Computed values

formula & space group & functional & volume [A^3/atom] & measured \\
\hline
SrCd$_2$As$_2$ & P$\bar{3}$m1 & r2SCAN+rVV10 & 25.4 & - \\
BaCeO$_3$ (barium cerium oxide) & Imma & r2SCAN & 17.2 & BaCeO3 (Pnma): volume = 17.02 Å³/atom (298 K, diffraction) \\
Ag$_2$IF·H$_2$O & P2$_1$ & r2SCAN+rVV10 & 15.7 & - \\
Pb$_5$Zr$_2$Ti$_3$O$_{15}$ (PZT 40/60) & Pmm2 & r2SCAN & 13.7 & - \\
Ag$_2$Ru$_2$O$_7$ & C2/m & r2SCAN & 15.4 & - \\
La2Si4CN6 & Pnma & r2SCAN & 12.4 & - \\
ZrSeS & P21/m & r2SCAN+rVV10 & 24.4 & - \\
CsBeF$_3$ & Pnma & r2SCAN & 18.3 & volume = 18.54 Å³/atom (diffraction) \\
Sr$_4$SnO$_6$ & R$\bar{3}$c & r2SCAN & 15.5 & - \\
Ba$_2$AgTeO$_6$ & I4/m & r2SCAN & 14.8 & - \\
AgGaSiS$_4$ & I$\bar{4}$ & r2SCAN & 22.1 & - \\
TlCl2 & I41/a & r2SCAN+rVV10 & 30.5 & - \\
Ba$_2$MgH$_6$ & P$\bar{3}$m1 & r2SCAN & 14.1 & - \\
Ba4CoNbO8 & Cmmm & r2SCAN+U & 15.8 & - \\
CdZnGe2P4 & I-4 & r2SCAN & 21.2 & - \\
ZnRh$_2$Se$_4$ & Fd$\bar{3}$m & r2SCAN & 20.4 & - \\
YAlTiO$_5$ & Pbam & r2SCAN & 10.9 & - \\
Co$_3$(PO$_4$)$_2$·8H$_2$O & C2/m & r2SCAN+U+rVV10 & 7.9 & - \\
Ba$_3$CaSb$_2$O$_9$ & C2/c & r2SCAN & 15.6 & volume = 15.42 Å³/atom (298 K, diffraction) \\
Al$_2$Sn(BO$_3$)$_2$F$_2$ & I4$_1$/amd & r2SCAN & 13.9 & volume = 13.78 Å³/atom (296 K, diffraction) \\
BaHf(AsO$_4$)$_2$ & C2/m & r2SCAN & 15.9 & - \\
SrMn3(P2O7)2 & P21/c & r2SCAN+U & 12.3 & volume = 12.17 Å³/atom (293 K, diffraction) \\
Hg$_2$PdF$_8$ & C2/m & r2SCAN & 13.8 & - \\
V$_5$O$_{12}$ & C2 & r2SCAN+U & 13.9 & - \\
Ba$_3$MoO$_6$ & P2$_1$/c & r2SCAN & 16.9 & - \\
Ba2EuSbO6 & Fm-3m & r2SCAN & 15.4 & volume = 15.29 Å³/atom (diffraction) \\
SrMn(PO$_4$)$_2$ & C2/m & r2SCAN+U & 12.2 & - \\
SrLa$_2$S$_2$F$_4$ & I4/mmm & r2SCAN & 18.1 & - \\
Sc$_3$InN$_2$ & P6$_3$/mmc & r2SCAN & 15.1 & - \\
rocksalt cadmium(II) telluride & - & r2SCAN+rVV10 & 27.6 & CdTe (F-43m): volume = 34.01 Å³/atom (diffraction) \\
Ba$_3$Ge$_6$O$_{12}$N$_2$ & P$\bar{3}$ & r2SCAN & 15.1 & - \\
Pb$_2$ZrTiO$_6$ (lead zirconate titanate 50/50) & Cm & r2SCAN & 13.8 & - \\